{"formula": "FrNaHgS2", "sg": "I-4m2", "xc": "TPSS", "atomic volume [Å3/atom]": 29}
{"formula": "SrPbF6", "sg": "Fm-3m", "measured": "SrPbF6 (P42/mmc): volume = 15.20 Å³/atom (diffraction)", "xc": "WC", "atomic volume [Å3/atom]": 22}
{"formula": "Ba2PtCuSb2", "sg": "P-6m2", "xc": "DFT-LDA", "atomic volume [Å3/atom]": 28}
{"formula": "NaAlAsH", "sg": "P63mc", "case": "-1% [11-20] uniaxial strain", "xc": "r2SCAN meta-GGA", "atomic volume [Å3/atom]": 18}
{"formula": "In2Ga2NAs3", "sg": "R3m", "xc": "DFT (PBEsol)", "atomic volume [Å3/atom]": 22}
{"formula": "VFe3", "sg": "Pm-3m", "case": "-0.5% uniaxial strain along [111]", "xc": "SCAN", "remark": "doubtful", "atomic volume [Å3/atom]": 12}
{"formula": "BaSr3Cu4Sb4", "sg": "C2/m", "xc": "PET-OMat-S (machine-learned potential)", "atomic volume [Å3/atom]": 27}
{"formula": "Ge2BiAsTe5", "sg": "Cm", "xc": "SG4", "atomic volume [Å3/atom]": 29}
{"formula": "LaN", "sg": "P63/mmc", "measured": "LaN (Fm-3m): volume = 18.62 Å³/atom (diffraction)", "xc": "PET-OMat-S (machine-learned potential)", "atomic volume [Å3/atom]": 21}
{"formula": "chalcopyrite ZnGeSb2", "case": "biaxially strained by -1.5% in the (001) plane", "xc": "r2SCAN meta-GGA", "atomic volume [Å3/atom]": 28}
{"formula": "MgSc3C", "sg": "Pm-3m", "xc": "r2SCAN-L", "atomic volume [Å3/atom]": 19}
{"formula": "Mg2Sc2N2SO", "sg": "I4/mmm", "xc": "OFR2", "atomic volume [Å3/atom]": 12}
{"formula": "La2YLuO6", "sg": "P21/c", "xc": "DFT (PBEsol)", "atomic volume [Å3/atom]": 15}
{"formula": "Ti2Pd2GeSi", "sg": "R3m", "case": "biaxially strained by -1.2% in the (0001) plane", "xc": "PET-OMat-S (machine-learned potential)", "atomic volume [Å3/atom]": 17}
{"formula": "HfPt2Si2", "sg": "I4/mmm", "xc": "MACE-MPA-0 (machine-learned potential)", "atomic volume [Å3/atom]": 16}
{"formula": "Mn3Co", "sg": "Pm-3m", "xc": "MEAM (force field)", "atomic volume [Å3/atom]": 12}
{"formula": "Ta5V3W2Ru2", "sg": "I4mm", "xc": "DFT (PBEsol)", "atomic volume [Å3/atom]": 15}
{"formula": "K3MgCuBiO6", "sg": "C2", "xc": "DFT (PBEsol)", "atomic volume [Å3/atom]": 14}
{"formula": "Hf2ZrTi3N6", "sg": "C2/m", "case": "at 6 GPa", "xc": "HSEsol+SOC", "atomic volume [Å3/atom]": 10}
{"formula": "CdSiP2", "sg": "I-42d", "case": "+0.5% uniaxial strain along [100]", "xc": "r2SCAN meta-GGA", "atomic volume [Å3/atom]": 21}
{"formula": "YScAl2N4", "sg": "C2/m", "case": "biaxially strained by +1.5% in the (001) plane", "xc": "DFT (PBEsol)", "atomic volume [Å3/atom]": 11}
{"formula": "Ni3PdSi8", "sg": "Pm-3m", "xc": "PET-OMat-S (machine-learned potential)", "atomic volume [Å3/atom]": 14}
{"formula": "CuMnAs", "sg": "P4/nmm", "case": "biaxially strained by -2% in the (001) plane", "xc": "HSE12", "remark": "not the ground state; doubtful: it relaxed to a cell whose proportions differ from the given one's by over 8%", "atomic volume [Å3/atom]": 16}
{"formula": "SiSe", "sg": "P-1", "xc": "HSE06+D3(BJ)", "atomic volume [Å3/atom]": 25}